Computed values

compound; space group; system; method; theoretical minimum vertical band gap [eV]; measured
BaAg2TiSe4; I222, #23; -3% (010) biaxial strain; hybrid DFT (HSE06); 0.789; -
ZnO; F-43m; -; PBEsol+D3; 0.841; band gap 3.27 eV (zinc blende)
2H-AlN; -; -0.8% (0001) biaxial strain; mBJ; 5.677; unstrained AlN (2H, P63mc): band gap 6.2 eV (direct)
BaCaHfZrO6; F-43m, #216; cell parameters taken from SrCaHfZrO6; WC; 3.340; -
LuScO3; I4/mcm, #140; cell parameters taken from BiScO3; hybrid DFT (HSE06); 3.773; -
WMoS2Se2; Pm; -; GW (G0W0 from PBE); 1.915; WMoS2Se2 (alloy, P63/mmc): optical gap 1.74 eV (nanostructure, UV-Vis absorbance)
InGa5P5As; P3m1, #156; -; revPBE; 0.654; -
PtTe2; -; sheet; HSE06@PBE; 1.440; -
ScCu2GaO4; P-3m1, #164; +0.8% [0001] uniaxial strain; GW (G0W0 from PBE); 2.799; -
t-Se; -; +3% [11-20] uniaxial strain; PBE+D3; 0.574; unstrained Se (P3221): smallest direct gap 1.95 eV (at an unstated temperature)
ZnSnO2; P4mm; at 6 GPa; DFT (LDA); 1.250; -
Ba2ZnSeO6; Fm-3m, #225; cell parameters taken from Ba2ZnTeO6; hybrid DFT (HSE06); 0.411; -